crystal  space group  theory  theoretical least direct gap [eV]  theoretical band gap with spin-orbit coupling [eV]  density [g/cm³]  energy above competing phases [meV/atom]  measured
monoclinic barium calcium tungsten oxide  No. 12  r2SCANh  4.19  4.17  6.70  -70  Ba2CaWO6 (I4/m): band gap 3.6 eV (powder, diffuse reflectance), optical gap 3.6 eV (at room temperature, from the onset of optical absorption)